Simulation summary

1. Si3GeSn2 (Imm2), +1% biaxial strain in the (001) plane: PW91 computed E_g 0.20 eV
2. SrZrO3 (P4mm): HSE06@PBE computed E_g 5.29 eV
3. ordered InP0.5Sb0.5 (P3m1), +0.5% uniaxial strain along [0001]: B3LYP (remark: doubtful: the k-mesh, or the interpolation on it, may be too coarse) computed E_g 0.53 eV
4. MoTeO6 (Pmn21), +2% biaxial strain in the (010) plane, other dimensions held: rev-vdW-DF2 computed E_g 0.00 eV
5. NbWSSe3 (P3m1): optB88-vdW computed E_g 0.00 eV
6. 2H-SnS2 (P-3m1), +1% uniaxial strain along [1-100], other dimensions held: PBE+D3(BJ) computed E_g 1.18 eV; vs measured: unstrained SnS2 (hexagonal, P-3m1): band gap = 2.3 eV
7. Mg2CdCaS4 (Cm): HSE06@PBE computed E_g 3.47 eV
8. KScTi2O6 (Pmm2): GGA-PBEsol computed E_g 2.94 eV
9. Sn3Bi2 (Pn-3m), on the lattice of Cd3Bi2: GGA-PBEsol computed E_g 0.00 eV
10. Ge6S5Se (P-3m1): GGA-PBE computed E_g 0.00 eV
11. CoAu2Cu (C2/m): revPBE computed E_g 0.00 eV
12. rock-salt CaO (Fm-3m), at 4 GPa: GLLB-SC computed E_g 7.28 eV; vs measured: CaO (rock-salt, Fm-3m) at ambient pressure: band gap = 7.09 eV
13. PbSrSn2O6 (P4/mmm): GGA-PBE computed E_g 1.01 eV
14. ordered ScGa0.5Al0.5O3 (P-6m2), -3.6% biaxial strain in the (0001) plane, other dimensions held: GW (G0W0 from PBE) computed E_g 5.74 eV
15. ordered YScAl0.5In1.5N4 (P2), -0.75% uniaxial strain along [001]: B3LYP computed E_g 2.52 eV
16. NaYS2 (R-3m): GGA-PBEsol computed E_g 2.14 eV; vs measured: NaYS2 (R-3m): band gap = 4.01 eV (doped, band edge in photoluminescence excitation)
17. rhombohedral BaTiO3, +2% biaxial strain in the (0001) plane: AM05 computed E_g 2.51 eV; vs measured: unstrained BaTiO3 (tetragonal, P4mm): band gap = 3.2 eV
18. ordered MgSe0.25Te0.75 (R3m): GGA-PBEsol computed E_g 1.88 eV
19. B2PN (P-4m2), -1.6% biaxial strain in the (001) plane: HSE06 computed E_g 1.39 eV
20. Ru3IrO8 (P2/m), +3% shear strain between [100] and [001]: GGA-PBE computed E_g 0.00 eV
21. VNbN2 (P4/mmm): HSE06 computed E_g 0.00 eV
22. TiSnS4 (P3m1), at 1 GPa: HSE06 computed E_g 1.04 eV
23. Mg3SSeTe (P3m1): HSE06 computed E_g 2.26 eV
24. TiGeO4 (Cmmm): HSE06 computed E_g 2.59 eV
25. monoclinic ZrO2 (P21/c), -1.5% biaxial strain in the (001) plane: HSE06@PBE computed E_g 5.65 eV; vs measured: unstrained ZrO2 (P21/c): band gap = 5.5 eV
26. high quartz (SiO2): GGA-PBE computed E_g 5.57 eV; vs measured: SiO2 (phase not stated): band gap = 9.0 eV (indirect)
27. Na2H6SeSO10 (P1): rev-vdW-DF2 computed E_g 3.99 eV
28. Sc2YInO6 (R3), +1.5% biaxial strain in the (0001) plane: HSE03 computed E_g 4.76 eV
29. MnP-type FeAs (Pnma), -0.75% biaxial strain in the (100) plane: GGA-PBEsol computed E_g 0.00 eV; vs measured: unstrained FeAs (Pnma): band gap = 0 eV (metallic, no gap)
30. InGaO3 (Cm), +3% uniaxial strain along [010], other dimensions held: PBE+D3 computed E_g 0.90 eV; vs measured: unstrained InGaO3 (β-Ga2O3 type, C2/m): band gap = 3.3 eV (approximate)
31. Ni6GeSi (P4/mmm), -3.6% biaxial strain in the (001) plane: PBE+SOC computed E_g 0.00 eV
32. Ru2Ir2Cu3Al7 (P4mm), +1.2% biaxial strain in the (100) plane: GGA-PBE computed E_g 0.00 eV